Calculated properties

At the PBEsol level, HfPd12Th3 [P-3m1, no. 164] shows a mean atomic volume of 17.3 Å³/atom.

According to PBEsol, the (100) surface plane of monoclinic GaInO3 (12.7 Å thick film) has a surface formation energy of 0.50 J/m².

At the PBEsol level, the (11-20) surface of InAuSb2 [P3m1] (8.6 Å film) (remark: doubtful) shows a density of states within about 0.2 eV of the Fermi energy of 0.104 states/eV per atom.

According to MACE-MPA-0 (machine-learned potential), the (11-20) surface plane of BiO3Ru [R3c, no. 161] (11.6 Å thick film) has a surface formation energy of 0.85 J/m².

According to r²SCAN, Al3NiRu [I4mm, no. 107] has an E_form of -0.66 eV atom⁻¹.

At the LDA level, Mg3NZn [R-3m, no. 166] (remark: doubtful) shows a density of states within about 0.4 eV of the Fermi energy of 0.288 states/eV per atom.

According to LAK, a neutral Be interstitial in BeZn2S3 [P3m1] (24-atom cell) has a calculated largest eigenvalue gap in the neighborhood of the Fermi level of 1.726 eV and a calculated energy gap between occupied and unoccupied states of 1.726 eV.

According to r²SCAN, a neutral Te interstitial in PtTe2 [P-3m1] (27-atom cell) has a max. displacement of host atoms of 2.231 Å.

At the PBE level, a neutral S antisite on the Te site in Ce2S2Te [P-3m1, no. 164] (30-atom simulation cell, with respect to the elemental phases) shows an E_form of -0.27 eV.

According to LDA, the (11-20) surface plane of CIn2S [R3m, no. 160] (5.8 Å thick film) (remark: doubtful: it includes the strain energy of another functional's geometry) has a surface formation energy of 1.07 J/m².

According to optB88-vdW, NiSBr [Pmmn] has a density of states within about 0.2 eV of the Fermi energy of 0.598 states/eV per atom.

According to HSE06@PBE, the (110) surface plane of argutite (GeO2) (12.5 Å thick film) has a calculated band gap of 3.24 eV. As measured, bulk GeO2 (rutile, P42/mnm) has a band gap of 4.68 eV (10 K, optical absorption).